| formula | space group | system | functional | computed bandgap [eV] | measured |
|---|---|---|---|---|---|
| CoScO3 | R3c | - | DD-r2SCANH | 3.1 | - |
| chalcopyrite copper gallium diselenide | I-42d | - | DD-RSH-CAM with spin-orbit coupling | 1.8 | band gap = 1.63 eV (chalcopyrite, 298 K, one of two listed values) |
| HfTaRe2 | Fm-3m | - | r2SCAN | 0.0 | - |
| Ag2CrO4 | Pnma | - | r2SCAN+rVV10 | 1.4 | band gap = 1.82 eV (orthorhombic, powder, UV-vis diffuse reflectance) |
| Hg3In2Se5I2 | P1 | - | DD-RSH-CAM with spin-orbit coupling | 1.6 | - |
| Ge3Te2Br2 | R-3m | - | HSE06 | 1.2 | - |
| LiPaN2 | I41/amd | - | HSE06 | 3.0 | - |
| PbHgP2Se6 | P21 | - | DD-r2SCANH with spin-orbit coupling | 2.4 | - |
| NaCuTe | Pnma | - | HSE06 | 1.6 | - |
| NaAuTe | P63/mmc | - | HSE06 | 0.0 | - |
| IrBe2B2 | I4/mmm | no spin | r2SCAN | 0.0 | - |
| LiLu2Pd3 | P4/mmm | - | PBEsol | 0.0 | - |
| NiF2 (nickel fluoride) | R-3m | - | r2SCAN+U | 4.9 | NiF2 (P42/mnm): band gap = 9.0 eV |
| YSBr | Pmmn | - | HSE06 | 3.8 | - |
| SbOCl (antimony oxychloride) | P21/c | - | DD-r2SCANH with spin-orbit coupling | 4.4 | - |
| karrooite (magnesium dititanate) | Cmcm | - | DD-r2SCANH | 5.2 | band gap = 3.6 eV (298 K) |